First-principles data

KRh2P2 [No. 139] / r2SCAN+SOC / volume 20.0 Å³/atom [lab value: volume 19.59 Å³/atom (diffraction)]
Ti2NbMo5 [No. 139], neutral molybdenum antisite on the niobium site, 32-atom cell, from the pure elements / rVV10 (remark: doubtful: it includes the strain energy of another functional's geometry) / defect formation enthalpy ΔHf -0.25 eV
CsAgPbF6 [No. 149] / GAM / average high-frequency dielectric constant 2.195 / orientationally averaged refractive index in the long-wavelength limit 1.481
RhNi [I41/amd] / PBEsol / N(E) within ~0.2 eV of EF 1.600 states/eV per atom / Fermi-surface average of vF 2.599 10⁵ m/s
VWSn (110) surface [No. 139], 6.7 Å film / PET-OMat-S (machine-learned potential) / surface formation energy 1.78 J m-2
ZrNb4Mn5 [P4/mmm], (110) surface, 8.6 Å film / PBEsol / WF 4.46 eV
Mg3Zr [No. 123], neutral krypton in an interstitial position, 48-atom cell / r²SCAN / maximum displacement of a host atom from its unrelaxed position 1.315 Å
BaPtAl2 [No. 160], neutral vacancy on the aluminum sublattice (site 1 of 2), 32-atom cell / r²SCAN / average outward displacement of the defect's nearest neighbors -0.089 Å / maximum displacement of a host atom from its unrelaxed position 0.278 Å
Ir4Pt5 (100) surface [No. 139], 4.1 Å film / r²SCAN / theoretical energy band gap 0.00 eV
chalcopyrite copper gallium selenide (110) surface [No. 122], 7.9 Å film / r²SCAN / theoretical energy band gap 1.42 eV [lab value: bulk CuGaSe2 (I-42d): band gap 1.68 eV (bulk)]
Hf2Mn3Ga [P63/mmc], Pb substituting for Ga, 1 in 6 / optB88-vdW / N(E) within ~0.4 eV of EF 1.023 states/eV per atom
Cd5Zn3S6Te2 [R3m], neutral Te vacancy (site 1 of 2), 48-atom cell / r2SCAN+D3(BJ) (remark: doubtful) / total magnetic moment per cell 0.201 μ_B / largest atomic spin magnetic moment 0.050 μ_B